Calculated properties

cubic Al4As3P in P-43m | PET-OMAD-S (machine-learned potential) | empirically estimated Vickers hardness 5.624 GPa | polycrystalline P-wave velocity 5.959 km/s | polycrystalline transverse sound velocity 3.313 km/s | Debye temperature ΘD from the average sound velocity 390.6 K
luzonite-type Ga3InN4 | PET-OMAD-S (machine-learned potential) | empirically estimated Vickers hardness 12.47 GPa | polycrystalline P-wave velocity 6.567 km/s | polycrystalline transverse sound velocity 3.596 km/s | Debye temperature ΘD from the average sound velocity 516.4 K
cubic indium gallium nitride (In3GaN4) in P-43m | PET-OMat-S (machine-learned potential) | empirically estimated Vickers hardness 9.933 GPa | polycrystalline P-wave velocity 5.745 km/s | polycrystalline transverse sound velocity 3.170 km/s | Debye temperature ΘD from the average sound velocity 427.3 K
cubic InN | PBEsol | empirically estimated Vickers hardness 7.710 GPa | polycrystalline P-wave velocity 5.447 km/s | polycrystalline transverse sound velocity 2.746 km/s | Debye temperature ΘD from the average sound velocity 365.4 K [experiment: InN (P63mc): Vickers hardness = 11.2 GPa, Debye temperature = 660 K (calorimetric, fit over narrow temperature range, heat capacity Debye fit)]
cubic tin carbide (SnC7) in P-43m | PET-OMAD-S (machine-learned potential) | empirically estimated Vickers hardness 28.78 GPa | polycrystalline P-wave velocity 9.995 km/s | polycrystalline transverse sound velocity 6.002 km/s | Debye temperature ΘD from the average sound velocity 990.2 K
cubic In4SbAs3 in P-43m | PET-MAD-S 1.6 (machine-learned potential) | empirically estimated Vickers hardness 3.409 GPa | polycrystalline P-wave velocity 3.828 km/s | polycrystalline transverse sound velocity 2.011 km/s | Debye temperature ΘD from the average sound velocity 215.6 K
gray tin (Sn) | LDA | empirically estimated Vickers hardness 3.554 GPa | polycrystalline P-wave velocity 3.637 km/s | polycrystalline transverse sound velocity 2.013 km/s | Debye temperature ΘD from the average sound velocity 206.2 K [experiment: Debye temperature = 210 K (gray); Sn (I41/amd): Vickers hardness = 0.0706 GPa (polycrystal, 99.8% Sn, cast), longitudinal speed of sound = 3320 m/s (298 K, rolled), transverse speed of sound = 1.594 km/s (293 K)]
cubic In4Sb3P in P-43m | PBE | empirically estimated Vickers hardness 3.129 GPa | polycrystalline P-wave velocity 3.608 km/s | polycrystalline transverse sound velocity 1.985 km/s | Debye temperature ΘD from the average sound velocity 203.8 K
Ge | PBEsol | empirically estimated Vickers hardness 7.127 GPa | polycrystalline P-wave velocity 5.003 km/s | polycrystalline transverse sound velocity 2.999 km/s | Debye temperature ΘD from the average sound velocity 347.5 K [experiment: microindentation hardness = 800 kgf/mm², or 7.85 GPa (single crystal), longitudinal speed of sound = 5.32 km/s, transverse speed of sound = 3.1 km/s (293 K), Debye temperature = 374 K (compiled low-temperature limit)]
SC16 GaAs in Pa-3 | PET-OMat-S+D3(BJ) (machine-learned potential) | empirically estimated Vickers hardness 5.914 GPa | polycrystalline P-wave velocity 4.508 km/s | polycrystalline transverse sound velocity 2.617 km/s | Debye temperature ΘD from the average sound velocity 313.4 K [experiment: GaAs (F-43m): microindentation hardness = 7.5 GPa, longitudinal speed of sound = 5.09 km/s (298 K), transverse speed of sound = 3.35 km/s (single crystal, 300 K, piezoelectrically active shear mode); GaAs (zincblende, F-43m): Debye temperature = 346 K (from elastic constants)]
Si7Ge in P-43m | PET-OMat-S (machine-learned potential) | empirically estimated Vickers hardness 8.886 GPa | polycrystalline P-wave velocity 7.765 km/s | polycrystalline transverse sound velocity 4.677 km/s | Debye temperature ΘD from the average sound velocity 560.1 K
cubic tin germanide (Sn5Ge3) in P-43m | GFN1-xTB (tight binding) | empirically estimated Vickers hardness 3.085 GPa | polycrystalline P-wave velocity 3.988 km/s | polycrystalline transverse sound velocity 1.895 km/s | Debye temperature ΘD from the average sound velocity 205.2 K
Si | GFN1-xTB (tight binding) | empirically estimated Vickers hardness 7.058 GPa | polycrystalline P-wave velocity 8.304 km/s | polycrystalline transverse sound velocity 4.694 km/s | Debye temperature ΘD from the average sound velocity 554.9 K [experiment: microindentation hardness = 1150 kgf/mm², longitudinal speed of sound = 9 km/s (293 K), transverse speed of sound = 5.4 km/s, Debye temperature = 640 K]
InAs in Pa-3 | PBE | empirically estimated Vickers hardness 3.854 GPa | polycrystalline P-wave velocity 3.740 km/s | polycrystalline transverse sound velocity 2.084 km/s | Debye temperature ΘD from the average sound velocity 230.8 K [experiment: InAs (F-43m): longitudinal speed of sound = 4.2 km/s, transverse speed of sound = 2.35 km/s; InAs (sphalerite, F-43m): Vickers hardness = 3.3 GPa; InAs (zincblende, F-43m): Debye temperature = 251 K (calorimetric, low-temperature limit)]
indium antimonide (InSb) | PBE | empirically estimated Vickers hardness 2.879 GPa | polycrystalline P-wave velocity 3.399 km/s | polycrystalline transverse sound velocity 1.883 km/s | Debye temperature ΘD from the average sound velocity 188.2 K [experiment: Knoop hardness = 223 kgf/mm², or 2.19 GPa (zincblende, 300 K), longitudinal speed of sound = 3.4 km/s, transverse speed of sound = 1.91 km/s (293 K), Debye temperature = 207 K]
cubic gallium indium antimonide (Ga3InSb4) in P-43m | PBEsol (remark: doubtful) | empirically estimated Vickers hardness 3.422 GPa | polycrystalline P-wave velocity 3.754 km/s | polycrystalline transverse sound velocity 2.012 km/s | Debye temperature ΘD from the average sound velocity 215.1 K
cubic tin carbide (Sn5C3) in P-43m | PBEsol | empirically estimated Vickers hardness 5.279 GPa | polycrystalline P-wave velocity 4.570 km/s | polycrystalline transverse sound velocity 2.315 km/s | Debye temperature ΘD from the average sound velocity 284.5 K
SC16 AlAs | MACE-MPA-0 (machine-learned potential) | empirically estimated Vickers hardness 5.218 GPa | polycrystalline P-wave velocity 5.289 km/s | polycrystalline transverse sound velocity 2.985 km/s | Debye temperature ΘD from the average sound velocity 353.8 K [experiment: AlAs (F-43m): Knoop hardness = 5 GPa, longitudinal speed of sound = 5.7 km/s (approximate, derived from GaAs/AlAs superlattice line frequencies with elastic model, along growth axis, Raman folded acoustic phonons); AlAs (sphalerite, F-43m): Debye temperature = 417 K]
SnSi3Ge4 in P-43m | PET-OMat-S (machine-learned potential) | empirically estimated Vickers hardness 6.595 GPa | polycrystalline P-wave velocity 5.301 km/s | polycrystalline transverse sound velocity 3.181 km/s | Debye temperature ΘD from the average sound velocity 364.6 K
zinc blende GeC in F-43m | LDA | empirically estimated Vickers hardness 25.49 GPa | polycrystalline P-wave velocity 8.291 km/s | polycrystalline transverse sound velocity 5.241 km/s | Debye temperature ΘD from the average sound velocity 762.0 K
B3 AlP | GFN1-xTB (tight binding) | empirically estimated Vickers hardness 5.721 GPa | polycrystalline P-wave velocity 7.316 km/s | polycrystalline transverse sound velocity 4.114 km/s | Debye temperature ΘD from the average sound velocity 490.2 K [experiment: microindentation hardness = 5.5 GPa, Debye temperature = 687 K (300 K)]
In4SbP3 in P-43m | GFN1-xTB (tight binding) | empirically estimated Vickers hardness 2.359 GPa | polycrystalline P-wave velocity 4.096 km/s | polycrystalline transverse sound velocity 1.775 km/s | Debye temperature ΘD from the average sound velocity 196.1 K
cubic Sn4C3Ge in P-43m | r2SCAN | empirically estimated Vickers hardness 9.533 GPa | polycrystalline P-wave velocity 5.399 km/s | polycrystalline transverse sound velocity 3.138 km/s | Debye temperature ΘD from the average sound velocity 389.2 K
cubic Si3C5 in P-43m | GFN1-xTB (tight binding) | empirically estimated Vickers hardness 25.97 GPa | polycrystalline P-wave velocity 12.46 km/s | polycrystalline transverse sound velocity 7.444 km/s | Debye temperature ΘD from the average sound velocity 1152 K
gallium antimonide (GaSb) | PBE+rVV10L | empirically estimated Vickers hardness 4.242 GPa | polycrystalline P-wave velocity 3.970 km/s | polycrystalline transverse sound velocity 2.284 km/s | Debye temperature ΘD from the average sound velocity 244.3 K [experiment: Knoop hardness = 4.48 GPa (sphalerite, varies by 0.27 GPa with indenter orientation), longitudinal speed of sound = 4.26 km/s (298 K), transverse speed of sound = 2.52 km/s, Debye temperature = 265 K (bulk value)]
In4AsN3 in P-43m | r2SCAN | empirically estimated Vickers hardness 6.221 GPa | polycrystalline P-wave velocity 4.997 km/s | polycrystalline transverse sound velocity 2.516 km/s | Debye temperature ΘD from the average sound velocity 318.3 K
cubic In4PN3 in P-43m | PBE (remark: doubtful) | empirically estimated Vickers hardness 5.357 GPa | polycrystalline P-wave velocity 4.925 km/s | polycrystalline transverse sound velocity 2.430 km/s | Debye temperature ΘD from the average sound velocity 307.7 K